{"compound": "VAu", "space_group": "P4/nmm", "method": "DFT (PBEsol)", "volume [A^3/atom]": 15.0}
{"compound": "Ti6SeO5", "space_group": "P-62m", "method": "r2SCAN meta-GGA", "volume [A^3/atom]": 10.9}
{"compound": "AuNi3", "space_group": "Pm-3m", "method": "DFT (PBEsol)", "volume [A^3/atom]": 12.1}
{"compound": "NbNi2Ga", "space_group": "P4/mmm", "method": "vdW-DF-cx", "volume [A^3/atom]": 13.0}
{"compound": "ordered Ge0.125Si0.875", "space_group": "P3m1", "system": "ε_biax = -1% in the (10-10) plane", "method": "PET-OMAD-S (machine-learned potential)", "volume [A^3/atom]": 20.0}
{"compound": "ScPb", "space_group": "P21/m", "method": "BEEF-vdW", "volume [A^3/atom]": 26.1}
{"compound": "Heusler TiRu2Ga", "space_group": "Fm-3m", "method": "SevenNet-l3i5 (machine-learned potential)", "volume [A^3/atom]": 14.3}
{"compound": "ScSBr", "space_group": "C2/m", "method": "r2SCAN+rVV10", "volume [A^3/atom]": 27.9}
{"compound": "AlPSeS2", "space_group": "C2/m", "method": "rVV10", "volume [A^3/atom]": 24.2}
{"compound": "Al2NP", "space_group": "P3m1", "system": "ε_biax = -0.8% in the (11-20) plane", "method": "r2SCAN meta-GGA", "volume [A^3/atom]": 14.8}
{"compound": "Ba2LaTaO6", "space_group": "P21/c", "method": "DFT (PBEsol)", "volume [A^3/atom]": 15.8}
{"compound": "BaRh", "space_group": "P63/mmc", "method": "r2SCAN meta-GGA", "volume [A^3/atom]": 29.9}
{"compound": "SrPtAs", "space_group": "P-6m2", "method": "rSCAN", "volume [A^3/atom]": 23.7}
{"compound": "Na2MgSiSe4", "space_group": "I-42m", "method": "DFT (PBEsol)", "volume [A^3/atom]": 22.6}
{"compound": "TaMn2", "space_group": "I4/mmm", "measured": "TaMn2 (P63/mmc): volume = 13.26 Å³/atom (diffraction)", "method": "DFT (PBEsol)", "volume [A^3/atom]": 12.9}
{"compound": "ZrNiAuAl", "space_group": "P-6m2", "method": "r2SCAN+rVV10", "volume [A^3/atom]": 16.3}
{"compound": "ordered BeZnTe0.5Se1.5", "space_group": "Pm", "system": "ε_biax = -1% in the (100) plane", "method": "r2SCAN+SOC", "volume [A^3/atom]": 20.9}
{"compound": "IrPSe", "space_group": "P213", "method": "DFT (PBEsol)", "volume [A^3/atom]": 16.3}
{"compound": "Sc2Mn3Ir", "space_group": "R-3m", "method": "HSE06 hybrid DFT", "remark": "doubtful: it relaxed to a cell whose proportions differ from the given one's by over 8%", "volume [A^3/atom]": 18.2}
{"compound": "YAlCl6", "space_group": "C2", "method": "vdW-DF-cx", "volume [A^3/atom]": 26.2}
{"compound": "SrAgBi", "space_group": "P-6m2", "measured": "SrAgBi (P63/mmc): volume = 29.10 Å³/atom (diffraction)", "method": "HSE06 hybrid DFT", "volume [A^3/atom]": 31.4}
{"compound": "Ti2Rh", "space_group": "I4/mmm", "system": "ε_biax = -1% in the (100) plane", "method": "DFT (PBEsol)", "volume [A^3/atom]": 14.7}
{"compound": "RuRh3", "space_group": "P4/mmm", "method": "r2SCAN meta-GGA", "volume [A^3/atom]": 13.7}
{"compound": "ordered Sn0.125Si0.875", "space_group": "R3", "system": "ε_biax = +3% in the (0001) plane", "method": "r2SCAN meta-GGA", "volume [A^3/atom]": 20.5}